compound & symmetry & system & method & remark & result & measured \\
\hline
orthorhombic Zr$_{4}$Hf$_{3}$Ge & No. 25 & - & MACE-MPA-0 (machine-learned potential) & without LO-TO splitting & highest zone-center phonon frequency 130 cm⁻¹ & - \\
monoclinic SnSi$_{2}$O$_{6}$ & No. 5 & - & vdW-DF-C09 & - & formation energy -2.3 eV per atom & - \\
rhombohedral PdCo & No. 166 & - & PBE & - & net magnetic moment 1.1 μB per atom & PdCo (Fm-3m): saturation moment per atom 1.16 μB (extrapolated to 0 K and infinite field, magnetic induction) \\
BaSrZr2O6 & P4/mmm & - & HSE06@PBE & - & calculated band gap 5.1 eV & - \\
MnCdCl$_{4}$ & - & 2D slab, +1.2% biaxial strain in its plane & r²SCAN & - & largest spin moment on one atom 4.528 μB & - \\
trigonal Ga$_{3}$P$_{2}$As & No. 156 & -0.8% biaxial strain in the (0001) plane & LDA+SOC & doubtful & mean electron effective mass 0.18 electron masses & - \\
trigonal NiCsSiO$_{4}$ & No. 159 & - & PBE+U & - & volume 17 Å³ per atom & - \\
orthorhombic AlFeF$_{5}$ & No. 71 & +2.25% uniaxial strain along [010] & PBEsol & - & largest spin moment on one atom 3.560 μB; energy relative to the unstrained cell 2.008 meV/atom; uniaxial stress, positive in tension 2.999 GPa & - \\
GeSSe & - & 2D slab & rev-vdW-DF2 & - & mean in-plane Young's modulus of the sheet 60.99 N/m & - \\
W2CrN3 & P-6m2 & - & PBE & not the ground state; doubtful & Drude plasma energy (along c) 3.990 eV & - \\
orthorhombic AlInP$_{2}$ & No. 26 & - & PBEsol & - & volume 23 Å³ per atom & - \\
Mn5FeSn2 & Amm2 & - & rev-vdW-DF2 & - & net magnetic moment 1.3 μB per atom & - \\
orthorhombic PbCa$_{3}$F$_{8}$ & No. 65 & +1.5% biaxial strain in the (001) plane & PBE & - & lattice constant a 8.092 Å; lattice constant b 11.50 Å; lattice constant c 3.917 Å; density 4.369 g/cm³; mean distance to the nearest neighbour 2.412 Å; shortest distance from Pb to its first shell of neighbours 2.531 Å & - \\
tetragonal SnPbSeTe & No. 123 & +1.5% uniaxial strain along [100] & r²SCAN & - & energy relative to the unstrained cell 1.161 meV/atom; uniaxial stress, positive in tension 0.821 GPa & - \\
trigonal AlNO$_{4}$ & No. 154 & - & PBE+D3(BJ) & doubtful & hole mass (harmonic mean over directions) 5.769 m_e & - \\
rhombohedral GaBiSe$_{2}$Te & No. 160 & - & rev-vdW-DF2 & doubtful: so small a gap may close between the k-points & calculated band gap 0.1 eV & - \\
trigonal rubidium hexafluoroplatinate(IV) & No. 164 & on the lattice of K2PtF6 & PBE & - & lowest optical phonon at the zone centre (negative if imaginary) 79.14 cm⁻¹; mean electronic relative permittivity 2.482; long-wavelength refractive index (mean over directions) 1.575; birefringence (extraordinary less ordinary index) -0.039 & unstrained Rb2PtF6 (P-3m1): refractive index 1.512 (powder, at 589 nm, along c, grain immersion in white light) \\
InAlSb2 & R3m & - & PBEsol & without LO-TO splitting & highest zone-center phonon frequency 307 cm⁻¹ & - \\
monoclinic AlGaInN$_{3}$ & No. 8 & - & HSE06@PBE & - & calculated smallest direct gap 2.329 eV & - \\
monoclinic SbB$_{2}$N$_{3}$ & No. 12 & - & r²SCAN & doubtful & mean electron effective mass 0.33 electron masses & - \\
tetragonal SnCdCa$_{2}$F$_{8}$ & No. 99 & - & PET-MAD-S 1.6+D3(BJ) (machine-learned potential) & - & lowest optical phonon at the zone centre (negative if imaginary) -95.54 cm⁻¹ & - \\
SnWS$_{4}$ & - & 2D slab & r²SCAN & doubtful & density of states within about 0.2 eV of the Fermi level 0.255 states/eV per atom & - \\
orthorhombic SnGeSi$_{2}$O$_{8}$ & No. 71 & +4.5% shear strain between [001] and [100] & HSE06 & - & calculated band gap 4.4 eV & - \\
trigonal Mo$_{4}$S$_{5}$Se$_{3}$ & No. 156 & +2% biaxial strain in the (0001) plane & r²SCAN+D3(BJ) & - & volume 19 Å³ per atom & - \\